Ta2Co3Cu [R-3m] was studied in CHGNet 0.3.0 (machine-learned potential) (remark: without LO-TO splitting), where its top optical phonon equals 278 cm⁻¹.
rhombohedral Cd2Zn5Se7 [R3m] was studied in PBEsol (remark: without LO-TO splitting), where its top optical phonon equals 238 cm⁻¹.
beta-Mg2Si was studied in SG4 (remark: without LO-TO splitting), where its top optical phonon equals 287 cm⁻¹. In experiments on it, the highest zone-centre phonon is 267 cm⁻¹ (at 300 K).
Cd2Mg2SeS3 [C2] was studied in PET-MAD-S 1.6 (machine-learned potential) (remark: without LO-TO splitting), where its top optical phonon equals 350 cm⁻¹.
Within PET-OMat-S (machine-learned potential), monoclinic LuAgSe2 [P2/m] (remark: without LO-TO splitting) is found to have a top optical phonon of 193 cm⁻¹.
tetragonal GaAlP2 [P-4m2] (-0.8% biaxial strain in the (110) plane) was studied in r2SCAN (remark: without LO-TO splitting), where its top optical phonon equals 464 cm⁻¹.
Within PBEsol, Zn3Sn [R-3m] (remark: without LO-TO splitting) is found to have a top optical phonon of 202 cm⁻¹.
Within PET-OMAD-S (machine-learned potential), tetragonal Ta2Co [I4/mcm] (+2% biaxial strain in the (110) plane) (remark: without LO-TO splitting) is found to have a top optical phonon of 277 cm⁻¹.
Within PBEsol, monoclinic Ca2Ti3O8 [C2/m] (at 15 GPa) (remark: without LO-TO splitting) is found to have a top optical phonon of 745 cm⁻¹.
orthorhombic Si7C [Pmm2] (-2.4% uniaxial strain along [010]) was studied in PBEsol (remark: without LO-TO splitting), where its top optical phonon equals 714 cm⁻¹.
orthorhombic HgMn3STe3 [Amm2] (on the lattice of HgZn3STe3) was studied in PBEsol (remark: without LO-TO splitting), where its top optical phonon equals 326 cm⁻¹.
orthorhombic TiAg [Pmma] was studied in HISS (remark: doubtful; without LO-TO splitting), where its top optical phonon equals 213 cm⁻¹.
BaIn2 [Imma] (-1.5% biaxial strain in the (001) plane) was studied in r2SCAN (remark: without LO-TO splitting), where its top optical phonon equals 142 cm⁻¹.
Within PBEsol, monoclinic Ag2CuAl3 [Pm] (remark: without LO-TO splitting) is found to have a top optical phonon of 344 cm⁻¹.
Within PBEsol, Ba2LaAu [P4/mmm] (remark: without LO-TO splitting) is found to have a top optical phonon of 90 cm⁻¹.
Within optB88-vdW, rhombohedral Al2GaAs3 [R3] (remark: without LO-TO splitting) is found to have a top optical phonon of 349 cm⁻¹.